ScHgGe in F-43m, no. 216 / DFT-r2SCAN / atomic volume: 22.6 Å³ per atom
ordered Hg<sub>0.5</sub>Zn<sub>0.5</sub>Se in P3m1, no. 156, P3m1 order with 25% unlike pairs / PET-MAD-S 1.6 (machine-learned potential) / atomic volume: 26.1 Å³ per atom
WVO<sub>4</sub> in Cmmm, no. 65, spins alternating (001) planes / DFT-r2SCAN / net magnetization: 0.00 μB/atom
Heusler Ni<sub>2</sub>MnIn, -1.6% biaxial strain in the (001) plane / DFT-PBEsol / electronic DOS in a window of about ±0.2 eV centered on the Fermi energy: 0.708 states/eV per atom / avg. Fermi velocity v<sub>F</sub>: 4.394 10⁵ m/s / electron spin polarization in an energy window around E<sub>F</sub>: -35.49 % / highest spin magnetic moment among all atomic sites: 3.528 Bohr magnetons; vs observed: unstrained Ni2MnIn (Fm-3m): ordered moment 3.7 μB (for Mn, 15 K, XMCD)